According to MACE-MPA-0 (machine-learned potential), ordered Hf0.5Ti0.5S2 (I-4m2, tetragonal) (remark: without LO-TO splitting) has a highest zone-center phonon of 298 cm⁻¹. According to PET-OMat-S (machine-learned potential), ordered CdSe0.5Te0.5 (R3m, rhombohedral) (remark: without LO-TO splitting) has a highest zone-center phonon of 163 cm⁻¹. According to PET-MAD-S 1.6 (machine-learned potential), rock-salt CaTe (-2% uniaxial strain parallel to [001]) (remark: without LO-TO splitting) has a highest zone-center phonon of 182 cm⁻¹. According to MACE-MPA-0 (machine-learned potential), Bi2 S1 Zn4 (P4/mmm, tetragonal) (remark: without LO-TO splitting) has a highest zone-center phonon of 188 cm⁻¹. At the GGA-PBE level, a 2D sheet of S1 Se1 W1 (under an in-plane biaxial strain of -1%) (remark: without LO-TO splitting) shows a highest zone-center phonon of 407 cm⁻¹. According to GGA-PBE, ordered HgSe0.5Te0.5 (P-4m2, tetragonal) (-3% uniaxial strain parallel to [001]) (remark: without LO-TO splitting) has a highest zone-center phonon of 140 cm⁻¹. At the GGA-PBE level, In1 N3 Sc2 (I4/mmm, tetragonal) (ε_biax = -1.5% in the (001) plane, all other strains zero) (remark: without LO-TO splitting) shows a highest zone-center phonon of 566 cm⁻¹. According to PET-OMAD-S (machine-learned potential), SrN2 (I4/mmm) (remark: without LO-TO splitting) has a highest zone-center phonon of 1554 cm⁻¹. At the GGA-PBEsol level, Ca2 Cl1 N1 (R-3m, rhombohedral) (remark: without LO-TO splitting) shows a highest zone-center phonon of 431 cm⁻¹. At the GFN1-xTB (tight binding) level, SiGe (I-4m2) (-2.4% biaxial strain in the (001) plane, other dimensions held) (remark: without LO-TO splitting) shows a highest zone-center phonon of 473 cm⁻¹. As measured, Si0.5Ge0.5 (diamond-type random alloy, Fd-3m) has a highest zone-centre phonon of 490 cm⁻¹ (film, 300 K, Raman scattering). At the MACE-MPA-0 (machine-learned potential) level, TaSbO5 (I4mm) (remark: without LO-TO splitting) shows a highest zone-center phonon of 951 cm⁻¹. At the GGA-PBEsol level, antiperovskite Na3OCl (ε_biax = +2% in the (111) plane, all other strains zero) (remark: without LO-TO splitting) shows a highest zone-center phonon of 379 cm⁻¹. According to LDA, α-Ti (P63/mmc) (+2.4% biaxial strain in the (0001) plane, other dimensions held) (remark: without LO-TO splitting) has a highest zone-center phonon of 199 cm⁻¹. At the PET-OMat-S (machine-learned potential) level, Co1 Ge1 Ni1 Si1 (Pm, monoclinic) (remark: without LO-TO splitting) shows a highest zone-center phonon of 378 cm⁻¹. According to GGA-PBEsol, Pd2 Si2 Th1 (I4/mmm, tetragonal) (ε_biax = +2.4% in the (001) plane, all other strains zero) (remark: without LO-TO splitting) has a highest zone-center phonon of 384 cm⁻¹. According to GGA-PBE, a 2D sheet of Sb2 Se1 Te2 (under an in-plane biaxial strain of +0.5%) (remark: without LO-TO splitting) has a highest zone-center phonon of 176 cm⁻¹.